DFT results

crystal & symmetry & system & experiment & functional & remark & result \\
\hline
orthorhombic PbF2 & - & - & volume 15.91 Å³/atom (diffraction) & CHGNet 0.3.0 (machine-learned potential) & - & atomic volume 16.9 Å^3/atom \\
tetragonal intermetallic PtAl & P4/mmm, no. 123 & - & PtAl (P213): formation enthalpy -199.9 kJ/mol (quoted from the de Boer and Pretorius compilations) & revPBE & doubtful: it includes the strain energy of another functional's geometry & formation energy -0.88 eV atom⁻¹ \\
As4Se3S3 & - & atomically thin sheet & - & HSE06@PBE & doubtful & electron affinity χ 3.38 eV \\
rhombohedral In4GaAs5 (indium gallium arsenide) & R3m, no. 160 & - & - & GGA-PBEsol & - & bulk modulus K 57 GPa \\
monoclinic In3Ga2AlP6 (indium gallium aluminum phosphide) & C2, no. 5 & - & - & GGA-PBEsol & - & a-axis length 12.70 angstrom; b 5.648 angstrom; c-axis length 8.015 angstrom; mass per unit volume 4.252 g/cm³; average nearest-neighbor distance ⟨d_NN⟩ 2.417 angstrom; angle β between the conventional lattice vectors a and c 108.8 degrees \\
orthorhombic Cd8S7Se & Cmmm, no. 65 & neutral Cd vacancy (site 4 of 4), 32-atom simulation cell, with respect to the elemental phases & - & GGA-PBEsol & doubtful & formation enthalpy 2.56 eV \\
wolframite-type NbInO4 & - & neutral In vacancy, 24-site supercell & - & r²SCAN & - & average outward displacement of the defect's nearest neighbors 0.107 angstrom; displacement d_max of the most displaced host atom 0.307 angstrom \\
monoclinic Sn2Ge3 (tin germanide) & C2/m, no. 12 & (100) slab, H-passivated thin film, t = 18.7 Å & - & GGA-PBE & - & work function Φ 4.43 eV \\
trigonal Pt2S2SeTe & P3m1, no. 156 & neutral Pt-on-Se antisite, 24-atom simulation cell, with respect to the elemental phases & - & PET-MAD-S 1.6 (machine-learned potential) & doubtful: it includes the strain energy of another functional's geometry & formation enthalpy 1.26 eV \\
Al2SbAs & P-4m2 & - & - & PET-OMAD-S (machine-learned potential) & - & mixing energy relative to AlSb and AlAs in the F-43m structure 25.79 meV atom⁻¹ \\
rock-salt CdO (110) & - & 9.9 Å slab & CdO (Fm-3m): mean surface energy 0.5 J/m² (rough surface enthalpy from heat of dissolution of powder, heat of solution calorimetry) & MACE-MPA-0 (machine-learned potential) & - & surface energy γ 1.09 J/m2 \\
Cd5S2SeTe2 & Cm & neutral Li interstitial, 30-atom cell, from the pure elements & - & WC & doubtful: it includes the strain energy of another functional's geometry & formation enthalpy -0.52 eV \\
orthorhombic MoWGe2Si2 & Amm2, no. 38 & - & - & r²SCAN & - & formation energy -0.16 eV atom⁻¹ \\
face-centered cubic Ir & - & - & a = 3.86 Å (fcc), density 22.5 g/cm³ (given as specific gravity) & GGA-PBE & - & a-axis length 3.872 angstrom; mass per unit volume 21.99 g/cm³; average nearest-neighbor distance ⟨d_NN⟩ 2.738 angstrom; mean bond length at the Ir site for 12-fold coordination 2.738 angstrom \\
orthorhombic Zr4CN & Cmmm, no. 65 & - & - & PET-MAD-S 1.6 (machine-learned potential) & - & min. optical phonon freq. at Γ (imag. as negative) 30.22 cm-1 \\
hexagonal Sr3SeTe2 & P-6m2, no. 187 & neutral Sr vacancy (next to 3 Se and 3 Te), 24-site supercell & - & HSE03 & doubtful: the moment doesn't fit the electron count, so bands are partly filled on this k-mesh & computed width of the largest electronic gap close to E_F 2.360 eV; computed HOMO-LUMO gap 0.000 eV; total magnetization of the cell 0.998 Bohr magnetons; largest local magnetic moment (spin contribution) 0.233 Bohr magnetons \\